First-principles data

crystal & symmetry & case & experiment & theory & remark & result \\
\hline
(110)-oriented GaNiRuMg surface & #216 & 8.4 Å thick film & - & BEEF-vdW & doubtful & density of electronic states g(E) within roughly 0.2 eV on either side of the Fermi level 0.742 states/eV per atom \\
Pt9NiSi5 & I-4m2 & - & - & vdW-DF2 & - & density of electronic states g(E) within roughly 0.4 eV on either side of the Fermi level 0.320 states/eV per atom \\
(100)-oriented SnPb₄S₅ surface & #87 & 13.9 Å thick film & - & r2SCAN+rVV10 & - & specific surface energy 0.47 J m⁻² \\
ScKS₂ & #166 & - & volume = 22.76 Å³/atom (292 K, diffraction) & DFT (r2SCAN) & - & cell volume per atom 23.0 A^3/atom \\
Ga₆InAs₄Sb₃ & #1 & neutral arsenic vacancy (site 1 of 4), 28-atom supercell, referenced to the pure elements & - & hybrid DFT (HSE06) & doubtful: it includes the strain energy of another functional's geometry & E_f 3.48 eV \\
GaMo₄GeC₂ & #187 & silicon on the germanium site, 1 of 4 replaced & - & MACE-MPA-0 (machine-learned potential) & - & ΔE_sub -0.34 eV \\
AlPt₃Fe₂ & #65 & neutral aluminum on the iron site (site 1 of 3), 36-atom supercell, referenced to the pure elements & - & DFT-PBEsol & - & E_f -1.88 eV \\
AgPd₃Ca₂ & #194 & neutral silver vacancy, 36-site supercell & - & DFT (r2SCAN) & - & average outward displacement of the defect's nearest neighbors -0.033 Å; maximum change in position of a host atom 0.035 Å \\
(110)-oriented Cu₃NiCo surface & #107 & 5.3 Å thick film & - & hybrid DFT (HSE06) & doubtful: the cells may be in different spin or electronic states, so their differences needn't come from the stated change & E_vac − EF 4.32 eV \\
Ta₂PtSe₆ & - & neutral selenium vacancy (site 1 of 3) in a sheet, 27-site supercell & - & hybrid DFT (HSE06) & - & density of electronic states g(E) within roughly 0.4 eV on either side of the Fermi level 0.115 states/eV per atom \\
ordered WS₁.₅Te₀.₅ & #10 & 2D sheet, N = 2 layers & - & TASK & - & ionisation energy 5.77 eV \\
(101)-oriented AgLaF₄ surface & #123 & 6.6 Å thick film & - & hybrid DFT (HSE06) & - & mean nearest-neighbour (NN) spacing 2.386 Å; distance between the top and bottom atomic planes of the slab 5.106 Å; shortest interatomic contact 2.296 Å \\